crystal	symmetry	case	theory	remark	result	measured
HfTiN2	C2	+1.2% biaxial strain in the (001) plane	r2SCAN	-	density of states within about 0.4 eV of the Fermi energy 0.385 states/eV per atom	-
zirconium trisulfide	P21/m	-	PBE+D3(BJ)	-	⟨dNN⟩ (Zr site, 8-fold coordination) 2.625 angstrom	-
ReSeTe	-	two-dimensional crystal, on the lattice of WSeTe	PBEsol	-	density of states within about 0.2 eV of the Fermi energy 0.347 states/eV per atom	-
ilmenite-type magnesium metagermanate	R-3	-	PET-OMat-S (machine-learned potential)	-	cell volume per atom 10 Å3/atom	volume 9.67 Å³/atom (diffraction)
Y4Ti3SnO14	R-3m	+4.5% shear strain between [1-100] and [11-20]	GLLB-SC	-	theoretical lowest direct band-gap energy E_dir 5.207 eV	-
SnSiO4	Imm2	-	PBEsol+U	-	theoretical bandgap energy 2.9 eV	-
InSc2BN4	Cm	+1.5% biaxial strain in the (010) plane, other dimensions held	RPBE	doubtful: this method may have relaxed the cell to another structure than the given one	theoretical bandgap energy 1.0 eV	-
defect chalcopyrite cadmium gallium selenide	I-4	-0.5% biaxial strain in the (001) plane	PBE	-	mh* (harmonic average over directions) 0.308 m_0; strain-induced change in total energy 0.231 meV per atom; mean in-plane stress σ∥ (positive = tensile) -0.201 GPa	-